{"formula": "Y4SiSe3", "sg": "I4/mmm", "xc": "DFT (PBEsol)", "volume [Å³/atom]": 23}
{"formula": "ZrPtSe4", "sg": "P2/m, no. 10", "xc": "rev-vdW-DF2", "volume [Å³/atom]": 23}
{"formula": "Cu2PbSe2Te", "sg": "Imm2, no. 44", "xc": "DFT (PBEsol)", "volume [Å³/atom]": 25}
{"formula": "TiAl2", "sg": "I41/amd, no. 141", "case": "at 5 GPa", "xc": "MACE-MPA-0 (machine-learned potential)", "volume [Å³/atom]": 15, "measured": "TiAl2 (Cmmm) at ambient pressure: volume = 16.09 Å³/atom (diffraction)"}
{"formula": "MnRu3Al2", "sg": "P4/mmm, no. 123", "xc": "DFT (r2SCAN)", "remark": "not the ground state", "volume [Å³/atom]": 13}
{"formula": "Sn3Zr2SSe9", "sg": "P3m1, no. 156", "xc": "HSE06+D3", "volume [Å³/atom]": 26}
{"formula": "YNiCuZn", "sg": "R3m, no. 160", "case": "-2% uniaxial strain along [11-20]", "xc": "DFT (r2SCAN)", "volume [Å³/atom]": 17}
{"formula": "ordered Si0.5Ge0.125Sn0.375", "sg": "P3m1, no. 156", "case": "-1.6% biaxial strain in the (0001) plane", "xc": "DFT (r2SCAN)", "volume [Å³/atom]": 25}
{"formula": "BeCd2Se2Te", "sg": "P3m1, no. 156", "xc": "MACE-MPA-0 (machine-learned potential)", "volume [Å³/atom]": 27}
{"formula": "PbHgZn2Te4", "sg": "P3m1, no. 156", "xc": "PET-MAD-S 1.6 (machine-learned potential)", "volume [Å³/atom]": 34}
{"formula": "TaNbCo4", "sg": "P-3m1", "case": "P-3m1 order with 62% unlike pairs", "xc": "DFT (r2SCAN)", "volume [Å³/atom]": 13}
{"formula": "Hf2SnS5Se", "sg": "P3m1, no. 156", "case": "+1.5% biaxial strain in the (0001) plane", "xc": "HSE06+D3", "volume [Å³/atom]": 24}
{"formula": "ScZnAlSn", "sg": "Pmmm", "xc": "DFT (PBEsol)", "volume [Å³/atom]": 18}
{"formula": "AlB5N3P3", "sg": "Cm, no. 8", "xc": "PET-OMAD-S (machine-learned potential)", "volume [Å³/atom]": 9}
{"formula": "MgZr3Ir2NiIn2", "sg": "Amm2, no. 38", "xc": "HSE03+SOC", "volume [Å³/atom]": 18}
{"formula": "CrAsS2", "sg": "C2/m, no. 12", "xc": "DFT (PBEsol)", "remark": "doubtful: it relaxed to a cell whose proportions differ from the given one's by over 8%", "volume [Å³/atom]": 18}